DFT results

| Compound | Space group | System | Functional | Computed band gap [eV] | experiment |
|---|---|---|---|---|---|
| Ga2SbCl | P-6m2 | at a pressure of 0.5 GPa | DFT (LDA) | 0.00 | - |
| W2MoO9 | Cmmm | - | DFT (PBE) | 0.32 | - |
| half-Heusler TiNiGe | - | - | rSCAN | 0.75 | - |
| La2FeAlO6 | P4/mmm | at a pressure of 1.5 GPa | DFT (PBE) | 0.00 | - |
| Cs3ZnBr5 | I4/mcm | -4.5% biaxial strain in the (001) plane | DFT (LDA) | 3.48 | - |
| ZnCd2WN4 | Pc | +1.5% (001) biaxial strain, out-of-plane dimension fixed | DFT (PBEsol) | 1.36 | - |
| ordered GeS0.25Se0.75 | Pm | -2.4% equibiaxial strain in (001) | HSE06@PBE | 0.73 | GeS0.25Se0.75 (alloy, Pnma): band gap = 1.27 eV (nanostructure, diffuse reflectance) |
| Y2AlN3 | P-3m1 | at a pressure of 10 GPa | DFT (PBEsol) | 0.22 | - |
| zinc-blende ZnSe | F-43m | - | GW (G0W0@PBE) | 2.39 | band gap = 2.7 eV (zincblende, 298 K) |
| BaSrTi2O6 | Fm-3m | strained +3.38% in shear between [001] and [110] | HSE03 | 2.81 | Ba0.5Sr0.5TiO3 (alloy, Pm-3m): optical gap = 3.2 eV (film, spin-coated at 8000 rpm on Si, annealed at 850 C, Tauc plot from reflectance) |
| SnSi5C6 | P3m1 | +1.5% equibiaxial strain in (0001) | GFN1-xTB (tight binding) | 1.95 | - |
| TiSnS4 | P-3m1 | - | rev-vdW-DF2 | 0.32 | - |
| GeSiO4 | Cmmm | on the lattice of SnSiO4 | GW (G0W0@PBE) | 2.91 | - |
| La2ScTaO7 | Cmmm | - | hybrid DFT (HSE06) | 4.19 | - |
| ZrSnS3Se | P3m1 | - | HSE06@PBE | 1.30 | - |
| CuAu-type AgInS2 | - | - | HSE06@PBE | 1.25 | AgInS2 (phase not stated): band gap = 1.9 eV (300 K, thermal gap) |